Computed values

Crystal & Space group & System & Functional & Mean atomic volume [Å^3/atom] & experiment \\
\hline
Cs$_3$K$_2$AuSb$_2$ & R$\bar{3}$m, rhombohedral & -1.2% biaxial strain in the (0001) plane & PET-OMAD-S (machine-learned potential) & 38.6 & - \\
TiNiGa & I4mm, tetragonal & - & optPBE-vdW & 14.0 & TiNiGa (P-62m): volume = 14.08 Å³/atom (diffraction) \\
ZnHfN2 & P3m1 & - & r2SCAN+rVV10 & 12.0 & - \\
ZrS$_2$ (zirconium disulphide) & Pbca, orthorhombic & - & PET-OMat-S (machine-learned potential) & 20.2 & - \\
Cu$_2$CdSnSe$_3$S & Cm, monoclinic & - & r²SCAN & 23.7 & - \\
Ba$_2$Cu$_3$P & Pmm2, orthorhombic & - & GGA-PBEsol & 22.9 & - \\
CaAuAl$_4$Ge$_2$ & R$\bar{3}$m, rhombohedral & - & r²SCAN & 20.3 & - \\
Na$_2$YBiSe$_4$ & P2/m, monoclinic & - & GGA-PBEsol & 25.7 & - \\